Simulation summary

* Cr4ZnCdSe8 [#216]: r²SCAN fit to orders, Monte Carlo T_C (energy-mapping method) 115 K
* HfBiO3F [#129]: HSE06 formation energy -2.65 eV/atom
* Co3Ni [P63/mmc]: r2SCAN ρ 9.22 g/cm³, energy above the convex hull of competing phases -15 meV per atom, cohesive energy E_c 4.73 eV/atom, total density of states (TDOS) at E_F 0.50 per eV per atom
* CrNaRb2F5 [#139]: r²SCAN+U+rVV10 magnetic moment per atom 0.00 μB per atom
* Be3P2 [P42/nmc]: diffusion Monte Carlo on cohesion (with LDA's fixed nodes, against r²SCAN) DMC correction to E_coh -0.32 eV/atom
* Pd2MnO3 [#40]: r2SCAN V/N 12.5 Å^3/atom
* lithium chromite [#36]: r²SCAN+U largest atomic magnetic moment 2.40 Bohr magnetons, magnetisation μ_0M 0.00 T, energy change from FM to the most stable non-FM ordering -56 meV per magnetic atom; vs experiment: LiCrO2 (R-3m): ordered moment = 2.68 μB (for Cr, give or take 0.13)
* vanadium antimonate [#65]: r2SCAN largest atomic magnetic moment 1.48 Bohr magnetons, magnetisation μ_0M 0.00 T, energy change from FM to the most stable non-FM ordering -40 meV per magnetic atom
* Be4CrV [#216]: r2SCAN magnetic moment per atom 0.12 μB per atom
* KRe4As2 [Cmmm]: r2SCAN formation energy -0.12 eV/atom
* Cu2BaSiP3 [#131]: r2SCAN V/N 19.4 Å^3/atom
* barium monotelluride [#194]: PBE ρ 4.95 g/cm³, energy above the convex hull of competing phases 38 meV per atom, cohesive energy E_c 3.93 eV/atom; vs experiment: BaTe (Fm-3m): density = 5.13 g/cm³ (298 K), cohesive energy = 707 kJ/mol (heats of formation)